[GGA-PBE] lithium hexafluoroplatinate(IV) [P4_2/mnm, no. 136], +1% biaxial strain in the (001) plane (remark: doubtful): electron band mass = 2.35 mₑ
[r2SCAN meta-GGA] Cd1 O6 Si2 Zn1 [R3, no. 146], +3% biaxial strain in the (0001) plane: electron band mass = 0.31 mₑ
[PW91] lithium metathioborate [R3m, no. 160], at 4 GPa: electron band mass = 0.45 mₑ
[GGA-PBEsol] BST 50/50 [P4/mmm, no. 123]: electron band mass = 0.56 mₑ
[GGA-PBEsol] Si2CN4 [Aea2], -1% biaxial strain in the (001) plane: electron band mass = 0.93 mₑ
[r2SCAN meta-GGA] zinc-blende boron monophosphide: electron band mass = 0.30 mₑ; vs experimental value: electron mass = 0.67 m_e (zincblende, 300 K)
[GGA-PBE] Cs1 I6 Rb1 Te1 [F-43m, no. 216]: electron band mass = 0.31 mₑ
[DFT-LDA] O2 Pb1 Sn1 [Cm, no. 8]: electron band mass = 0.31 mₑ
[GGA-PBE] Ge1 Mg2 O6 Sn1 [R3, no. 146]: electron band mass = 0.30 mₑ
[r2SCAN meta-GGA] ordered W0.75Mo0.25O3 [P4/mmm, no. 123] (remark: doubtful): electron band mass = 0.25 mₑ
[GGA-PBEsol] Al1 In1 O3 [R-3, no. 148]: electron band mass = 0.27 mₑ
[GGA-PBEsol] Cd2 Mg1 Te3 [I-4m2, no. 119]: electron band mass = 0.10 mₑ
[r²SCAN+D3(BJ)] Hf2 S3 Se3 Zr1 [P3m1, no. 156], +0.75% biaxial strain in the (0001) plane: electron band mass = 0.52 mₑ
[r2SCAN meta-GGA] zinc pyroarsenate [C2/m, no. 12]: electron band mass = 0.31 mₑ
[GGA-PBEsol] 3C-carborundum, +3% biaxial strain in the (111) plane, other dimensions held: electron band mass = 0.30 mₑ; vs experimental value: unstrained SiC (zincblende, F-43m): electron mass = 0.31 m_e
[r²SCAN+D3(BJ)] Na2Nb2O3S3 [R3]: electron band mass = 0.99 mₑ
[GFN1-xTB (tight binding)] wurtzite copper monochloride [P6_3mc, no. 186], -0.8% uniaxial strain along [1-100]: electron band mass = 0.40 mₑ; vs experimental value: unstrained CuCl (F-43m): electron mass = 0.5 m_e (quoted handbook value)
[AM05] ordered CaI0.25Br1.75 [Cm, no. 8]: electron band mass = 0.80 mₑ
[GGA-PBE] Al2 Ga1 In1 O6 [Cm, no. 8]: electron band mass = 0.29 mₑ
[GGA-PBE] hafnium(IV) silicate [Ima2, no. 46], -1% uniaxial strain along [100]: electron band mass = 0.81 mₑ
[GFN1-xTB (tight binding)] N4 Pb1 Si2 [I-42d, no. 122]: electron band mass = 0.56 mₑ
[r2SCAN meta-GGA] Ag5 Cl2 P1 S4 [Amm2, no. 38], +2% uniaxial strain along [001]: electron band mass = 0.26 mₑ
[RPBE] Ge1 O8 Pb1 Si1 Sn1 [Imm2, no. 44]: electron band mass = 0.17 mₑ
[GGA-PBEsol] Hf3Zr2O10 [R-3m], +1.5% biaxial strain in the (10-10) plane: electron band mass = 0.95 mₑ